DFT results

Crystal & Symmetry & System & measured & Theory & Remark & Result \\
\hline
4H-AlN drift region 3.3 µm thick with a doping level of 7 × 10¹⁵ cm⁻³ & - & - & - & GGA-PBEsol & - & energy above the binaries 12.0 meV per atom \\
copper bromide CuBr & P6$_{3}$/mmc, hexagonal & - & CuBr (F-43m): optical gap 2.97 eV (the lowest exciton, extrapolated to 0 K) & r²SCAN+rVV10 & - & theoretical band gap 0.83 eV \\
rubidium lutetium oxide RbLuO$_{2}$ & R$\bar{3}$m, rhombohedral & - & - & r2SCAN meta-GGA & - & energy of formation -2.94 eV/atom \\
barium zinc chloride Ba$_{2}$ZnCl$_{6}$ & Pc, monoclinic & - & - & r²SCAN+rVV10 & - & density 3.80 g/cm³; energy above competing phases 22 meV/atom; cohesive energy 4.03 eV/atom \\
GeO$_{2}$ grown in a hydrogen ambient (10^0 bar, 1230 °C, anion share 1) with Ga at a doping level of 10^15 cm⁻³ and given a post-growth anneal at 1230 °C & - & - & - & HSE (33% exact exchange) with charged-cell correction & hydrogen from H2 or its compound with the anion, whichever gives it the lower chemical potential & acceptor level 0.682 eV \\
Cs$_{2}$Al$_{2}$O$_{9}$P$_{2}$ & P$\bar{1}$, triclinic & - & Cs2Al2O9P2 (triclinic): density 3.502 g/cm³ (single crystal, calculated from X-ray cell) & r2SCAN meta-GGA & - & density 3.48 g/cm³; energy above competing phases -41 meV/atom; cohesive energy 5.52 eV/atom \\
AlLi$_{2}$ON & P6$_{3}$mc, hexagonal & - & - & r2SCAN meta-GGA & - & hole self-trapping energy 0.43 eV; depth of the self-trapped hole's level 1.46 eV \\
sulvanite-type TaCu$_{3}$Se$_{4}$ & P$\bar{4}$3m, cubic & (110) face & - & r²SCAN+rVV10 & - & semilocal ionisation energy 4.84 eV; semilocal electron affinity 3.10 eV \\
barium copper silicide BaCuSi & P6$_{3}$/mmc, hexagonal & - & - & GGA-PBE & - & density 5.00 g/cm³; energy above competing phases 38 meV/atom; cohesive energy 3.60 eV/atom; states at Fermi level 0.73 per eV per atom \\
Dy$_{2}$Ni$_{2}$Sn intermetallic & Immm, orthorhombic & (112) face & - & PET-MAD (on structures that it relaxed, not DFT) & - & barrier to splitting gaseous N2 by a learned potential, which relaxed the structures 0.07 eV; barrier to splitting adsorbed N2 by a learned potential, which relaxed the structures 1.21 eV \\
Rb4LiSiO4 & I-4 & (310) surface & - & GGA-PBE & - & surface energy 0.05 J/m2 \\
Si: the Si(001) surface with 2 P, 1 Si and 1 H added, structure 69832d & - & - & - & our DFT code (PBEsol) & - & energy from the start 0.36 eV \\
barium copper arsenide Ba$_{2}$CuAs & R$\bar{3}$m, rhombohedral & - & - & HSE06 hybrid DFT & - & theoretical band gap 1.12 eV \\
lanthanum iridium indium silicide La$_{3}$Ir$_{2}$In$_{2}$Si$_{2}$ & P$\bar{4}$m2, tetragonal & - & - & GGA-PBEsol & - & energy of formation -0.74 eV/atom \\
defect complex in CdTe formed by adding 1 As and 3 Se and removing 3 Te (charge state +1, configuration 054291) & - & - & - & our DFT code (PBEsol) & - & energy from the start 0.43 eV \\
zinc-blende MgSe & - & - & MgSe (phase not stated): density 4.21 g/cm³, cohesive energy 662 kJ/mol (heats of formation) & r²SCAN+rVV10 & - & density 3.29 g/cm³; energy above competing phases 24 meV/atom; cohesive energy 3.71 eV/atom \\
ThOsIrP2 & P4/nmm & (001) surface & - & RPBE & - & adsorption energy of N by RPBE 0.49 eV; adsorption energy of O by RPBE 0.12 eV; adsorption energy of N less that of O by RPBE 0.37 eV \\
InSb with one Cd atom knocked off its site & - & - & - & VASP (LDA) & - & barrier against return 0.260 eV; pair's relaxation volume -22.8 Å³ \\
SrCaZn2F8 & I-4 & - & - & r²SCAN+rVV10 & - & net moment 0.00 μB/atom \\
lithium manganese oxide LiMn$_{2}$O$_{4}$ & P2/m, monoclinic & - & LiMn2O4 (Fd-3m): formation enthalpy -1381 kJ/mol (298 K) & r²SCAN+U & - & energy of formation -1.97 eV/atom \\
lanthanum rhodium silicide LaRhSi & P4/nmm, tetragonal & - & - & r²SCAN+rVV10 & - & density 7.13 g/cm³; energy above competing phases 43 meV/atom; cohesive energy 5.95 eV/atom; states at Fermi level 0.58 per eV per atom \\
strontium bismuth indium oxide Sr$_{2}$BiInO$_{6}$ & R$\bar{3}$, rhombohedral & - & - & r2SCAN meta-GGA & - & net moment 0.00 μB/atom \\
barium tungsten sulfide BaWS$_{4}$ & I$\bar{4}$, tetragonal & - & - & r²SCAN+rVV10 & - & density 4.83 g/cm³; energy above competing phases 60 meV/atom; cohesive energy 5.07 eV/atom \\
Cu$_{3}$PS$_{4}$ & I$\bar{4}$2m, tetragonal & - & - & r²SCAN+rVV10 & - & energy of formation -0.37 eV/atom \\
potassium copper sulfide KCu$_{5}$S$_{3}$ & Pmma, orthorhombic & - & - & r2SCAN meta-GGA & - & density 4.76 g/cm³; energy above competing phases 23 meV/atom; cohesive energy 3.69 eV/atom \\
neodymium copper germanide Nd$_{3}$Cu$_{4}$Ge$_{4}$ & Immm, orthorhombic & - & - & r2SCAN meta-GGA & - & energy of formation -0.66 eV/atom \\
Sc2Pd2Hg & P4mm & - & - & r²SCAN+rVV10 & - & net moment 0.00 μB/atom \\
MgCs$_{3}$BrCl$_{4}$ & I4/mcm, tetragonal & - & - & r2SCAN meta-GGA & - & electronic permittivity by r2SCAN 2.55 \\
layer of Rh$_{3}$Au on the (111) face of iridium (strain −2%, temperature 250 °C) & - & - & - & our DFT code (PBE) & - & d-band centre -1.99 eV; lowest exchange energy with the second layer 0.15 eV; CO adsorption energy -1.72 eV; M-CO stretch of atop CO 488 cm⁻¹; C-O stretch of atop CO 2036 cm⁻¹ \\
+1.45%-strained GaSb & - & - & - & GGA-PBEsol & - & energy above the binaries 0.0 meV per atom \\
PdGa$_{5}$ intermetallic & I4/mcm, tetragonal & - & - & r2SCAN meta-GGA & - & net moment 0.00 μB/atom \\
a hole in corundum In2O3 at strains of 0% and −1.2% & - & - & - & our DFT code (PBEsol+U) & - & self-trapping energy 0.846 eV; hopping barrier 0.428 eV; optical depth 2.18 eV \\